DFT results

## SiGeO4 in P2_1, no. 4, +3% biaxial strain in the (001) plane
RPBE results
remark: doubtful
harmonic mean of the directional hole effective masses: 2.916 m₀

## LiH2N in Pccn, no. 56
PBE+D3(BJ) results
remark: without LO-TO splitting
highest optical phonon frequency at Γ: 3358 1/cm
measured: LiH2N (I-4): highest zone-centre phonon 3310 cm⁻¹ (powder, FT-IR transmission)

## Si2CO6 in C222, no. 21
PBE results
m_e*: 0.54 m₀

## InGaZnO4 in R3m, no. 160, -3% uniaxial strain along [0001]
PBE results
m_e*: 0.20 m₀
measured: unstrained InGaZnO4 (amorphous): electron mass 0.34 m_e

## NbTi3O8 in Pmm2, +6.75% shear strain between [010] and [100]
PBEsol results
average nearest-neighbour interatomic distance: 1.869 angstrom
shortest center-to-vertex distance in the O coordination polyhedron: 1.791 angstrom
maximum distance from O to its first-shell neighbors: 2.033 angstrom

## LaY3O6 in R3, no. 146, +1.2% biaxial strain in the (0001) plane
PET-OMat-S (machine-learned potential) results
E(ε) − E(0): 3.661 meV per atom
average in-plane normal stress (+ tensile, − compressive): 3.311 GPa

## MnGeVO4 in I2_12_12_1, no. 24
r²SCAN results
magnetic moment per atom: 0.0 μB per atom

## Al6Se7 in P2_1/m, no. 11, +2% biaxial strain in the (100) plane, other dimensions held
PBE results
remark: doubtful: the gap is so narrow that the bands may be crossed or inverted
calculated energy gap: 0.0 eV

## HfMoSe4, two-dimensional crystal, on the lattice of VMoSe4
vdW-DF-cx results
electronic DOS in a window of about ±0.2 eV centered on the Fermi energy: 0.551 states/eV per atom

## NbMoAl4 in F222, no. 22
vdW-DF2 results
remark: doubtful: it includes the strain energy of another functional's geometry
enthalpy of formation: -0.2 eV atom⁻¹

## Sn3Se2Te in P-3m1, no. 164
rSCAN results
mean atomic volume: 29 Å³ per atom

## Hg2Mn2N in Cmmm, no. 65
PBE results
mean atomic volume: 18 Å³ per atom